Simulation summary

- Al3 Mo3 Nb1 Ta2 Ti3 (space group Cmm2, #35): DFT-PBEsol v<sub>L</sub> (polycrystal) 5.719 km s⁻¹, S-wave velocity of the polycrystalline material 3.076 km s⁻¹, Debye temperature derived from elastic moduli 405.4 K
- Au1 Mo1 V2 (space group P4/nmm, #129): DFT-r2SCAN unit-cell edge length a 3.099 angstrom, cell parameter along the c axis 12.39 angstrom, ρ 11.02 g cm⁻³, mean NN distance 2.640 angstrom
- NbOClBr2 (space group C2): r²SCAN+D3(BJ)-ATM formation energy -1.80 eV/atom
- Fe5 Mo1 (space group C2/m, #12), lattice fixed to that of MoCr<sub>5</sub>: DFT-r2SCAN (remark: doubtful) net magnetization 1.87 μ_B/atom
- KCaP (space group P4/nmm): DFT-r2SCAN conduction-band effective mass 0.32 m_0
- Ca2As2O7 (space group P-1): DFT-PBEsol ε(0) 10.6
- Cr1 Mo1 V2 (space group F-43m, #216): RPA@r²SCAN formation energy -0.06 eV/atom
- Co2 Cu3 Ti3 (space group P-62m, #189): r²SCAN+rVV10 formation energy -0.16 eV/atom
- Cd1 Mg4 S1 Se4 (space group Imm2, #44): PET-OMAD-S (machine-learned potential) K<sub>0</sub> 48 GPa
- Heusler MnPd<sub>2</sub>In, at a pressure of 5 GPa: DFT-HSE06 lowest optical phonon frequency at Γ (imaginary shown as negative) 120.7 cm-1
- Ba3 Na3 P2 Sb1 (space group P-62m, #189): PET-OMat-S (machine-learned potential) arithmetic mean of the Voigt and Reuss shear moduli 20.96 GPa, VRH-averaged elastic modulus E 51.09 GPa, elastic tensor component C<sub>11</sub> 51.87 GPa, elastic tensor component C<sub>12</sub> 14.62 GPa, elastic tensor component C<sub>13</sub> 19.00 GPa, elastic tensor component C<sub>33</sub> 66.45 GPa
- O2 Ti1 (space group Pnma, #62): r²SCAN+D3(BJ)-ATM volume per atom 9.7 A^3/atom; vs lab value: volume = 11.43 Å³/atom (diffraction)
- Al1 C1 Ni1 Rh2 (space group P4/mmm, #123): DFT (LDA) volume per atom 11.7 A^3/atom
- blue gold (AuIn<sub>2</sub>), under biaxial strain of -0.5% in the (110) plane: DFT-r2SCAN (remark: without LO-TO splitting) highest Γ-point phonon frequency 120 cm-1
- As2 Ca1 La1 Pd2 (space group P-3m1, #164): r²SCAN+SOC volume per atom 21.9 A^3/atom
- MgY2Ag (space group Fm-3m): DFT-r2SCAN density of states within about 0.2 eV of the Fermi energy 0.911 states/eV per atom, mean Fermi speed 3.646 10⁵ m/s, arithmetic mean of the Voigt and Reuss shear moduli 22.80 GPa, VRH-averaged elastic modulus E 60.11 GPa, elastic tensor component C<sub>11</sub> 72.78 GPa, elastic tensor component C<sub>12</sub> 46.22 GPa